Computed values

| compound | symmetry | system | functional | remark | result | experimental value |
|---|---|---|---|---|---|---|
| MoW3NiSi7 | Pmm2 | - | r2SCAN | - | average DOS within approximately ±0.4 eV of the Fermi level 0.473 states/eV per atom | - |
| W2O5 (tungsten pentoxide) | C2/c | - | AM05 | - | average DOS within approximately ±0.4 eV of the Fermi level 0.316 states/eV per atom | - |
| TaPt4S7Se3 | P3m1 | +4.5% shear strain between [1-100] and [0001] | TM | - | average DOS within approximately ±0.4 eV of the Fermi level 0.204 states/eV per atom | - |
| IrGe4 | P3_121 | -4.5% biaxial strain in the (0001) plane, other dimensions held | HISS | - | average DOS within approximately ±0.4 eV of the Fermi level 0.175 states/eV per atom; energy relative to the unstrained structure 77.28 meV atom⁻¹; mean in-plane stress (negative in compression) -17.75 GPa | - |
| NiSi2P3 | Cm | Imm2 order | BEEF-vdW | - | average DOS within approximately ±0.4 eV of the Fermi level 0.290 states/eV per atom | - |
| MoCoGe | Pnma | - | OFR2 | - | average DOS within approximately ±0.4 eV of the Fermi level 0.888 states/eV per atom | - |
| Y4IrTe3 | Cmmm | P2/m order | OFR2 | doubtful: a label or description may not fit the structure that was computed | average DOS within approximately ±0.4 eV of the Fermi level 0.645 states/eV per atom | - |
| Pd12AuSn3 | P4/mmm | - | AM05 | - | average DOS within approximately ±0.4 eV of the Fermi level 0.750 states/eV per atom | - |
| TiVNi2Si4 | P4/mmm | P4/mmm order with 33% unlike pairs | MS0 | - | average DOS within approximately ±0.4 eV of the Fermi level 0.494 states/eV per atom; spin polarization near EF 7.98 %; maximum site-projected spin moment 0.988 μB | - |
| Hf4WS4Se6 | P3m1 | - | HSE06 | doubtful: the average over energy may be far from the value at the Fermi level itself, and can even change the other way | average DOS within approximately ±0.4 eV of the Fermi level 0.157 states/eV per atom | - |
| LaIrSi | P213 | at 1 GPa | revTPSS | - | average DOS within approximately ±0.4 eV of the Fermi level 0.399 states/eV per atom | - |
| 4Ha-niobium diselenide | - | - | GFN1-xTB (tight binding) | doubtful: it relaxed to a cell whose proportions differ from the given one's by over 8% | average DOS within approximately ±0.4 eV of the Fermi level 1.122 states/eV per atom | - |
| HfNbTe4 | P-3m1 | - | r2SCAN | - | average DOS within approximately ±0.4 eV of the Fermi level 0.430 states/eV per atom | - |
| MnP-type ruthenium monophosphide | - | - | optB88-vdW | - | average DOS within approximately ±0.4 eV of the Fermi level 0.469 states/eV per atom | - |
| C4N5Se3 | P-1 | - | r2SCAN | - | average DOS within approximately ±0.4 eV of the Fermi level 0.186 states/eV per atom | - |
| Ta4SeS11 | Pm | +1% biaxial strain in the (010) plane | LDA | - | average DOS within approximately ±0.4 eV of the Fermi level 0.196 states/eV per atom | - |
| SrCu2O3 | Pmmn | -1% uniaxial strain along [001] | MS1 | - | average DOS within approximately ±0.4 eV of the Fermi level 0.294 states/eV per atom | - |
| LiZrCoSi | P4/nmm | - | r2SCAN | - | average DOS within approximately ±0.4 eV of the Fermi level 0.324 states/eV per atom; spin polarization near EF -11.40 %; maximum site-projected spin moment 1.140 μB; total energy with respect to the F-43m-ordered phase 209.8 meV atom⁻¹ | - |
| IrBiO4 | C2/c | - | PBEsol | - | average DOS within approximately ±0.4 eV of the Fermi level 0.572 states/eV per atom | - |
| Mn2Ga5 | P4/mbm | +2.4% biaxial strain in the (110) plane | PBEsol | - | average DOS within approximately ±0.4 eV of the Fermi level 0.471 states/eV per atom; spin polarization near EF -16.88 %; maximum site-projected spin moment 2.309 μB; mean in-plane stress (negative in compression) 5.627 GPa | unstrained Mn2Ga5 (P4/mbm): ordered moment 1.777 μB (for Mn, neutron diffraction) |
| CoNi2Ag3Sn6 | Pm | on the lattice of CoNi2Ag3Al6 | HSE06 | - | average DOS within approximately ±0.4 eV of the Fermi level 0.325 states/eV per atom | - |
| CoIrAgAl3 | I4/mmm | - | r2SCAN | - | average DOS within approximately ±0.4 eV of the Fermi level 0.331 states/eV per atom | - |
| Mn2IrCo2CuAl2 | P-4m2 | P-4m2 order with 100% unlike pairs | vdW-DF2 | - | average DOS within approximately ±0.4 eV of the Fermi level 0.591 states/eV per atom; spin polarization near EF 20.99 %; maximum site-projected spin moment 2.897 μB | - |
| Cu2ZnPbTe4 | Aem2 | on the lattice of Cu2ZnGeTe4 | r2SCAN | - | average DOS within approximately ±0.4 eV of the Fermi level 0.382 states/eV per atom | - |
| ZrMn2Pd9 | P4/mmm | -1.2% uniaxial strain along [100] | r2SCAN | - | average DOS within approximately ±0.4 eV of the Fermi level 0.628 states/eV per atom; spin polarization near EF -9.01 %; maximum site-projected spin moment 4.198 μB | - |
| TiSn3S7Te | P3m1 | +2.4% uniaxial strain along [11-20] | MS0 | doubtful: the average over energy may be far from the value at the Fermi level itself, and can even change the other way | average DOS within approximately ±0.4 eV of the Fermi level 0.273 states/eV per atom | - |
| V3Si5C8 | P3m1 | on the lattice of Ta3Si5C8 | r2SCAN | - | average DOS within approximately ±0.4 eV of the Fermi level 0.301 states/eV per atom; spin polarization near EF 69.98 %; maximum site-projected spin moment 1.050 μB | - |
| LaRh6Ge4 | P-6m2 | - | WC | - | average DOS within approximately ±0.4 eV of the Fermi level 0.418 states/eV per atom | - |
| GaAl5P5Sb | P3m1 | on the lattice of GaAl5P5As | r2SCAN | - | average DOS within approximately ±0.4 eV of the Fermi level 0.045 states/eV per atom | - |
| Ti4CO2N | P4/mmm | - | PBEsol | - | average DOS within approximately ±0.4 eV of the Fermi level 0.489 states/eV per atom | - |
| Pt2Al | Pnma | +0.5% biaxial strain in the (100) plane | r2SCAN | - | average DOS within approximately ±0.4 eV of the Fermi level 0.350 states/eV per atom; energy relative to the unstrained structure 0.745 meV atom⁻¹; mean in-plane stress (negative in compression) 1.697 GPa | - |
| NiPtAg4Cu10 | Pm | +1.5% uniaxial strain along [001] | PBEsol | - | average DOS within approximately ±0.4 eV of the Fermi level 0.401 states/eV per atom; energy relative to the unstrained structure 1.617 meV atom⁻¹; applied uniaxial stress (σ > 0 for tension) 2.793 GPa | - |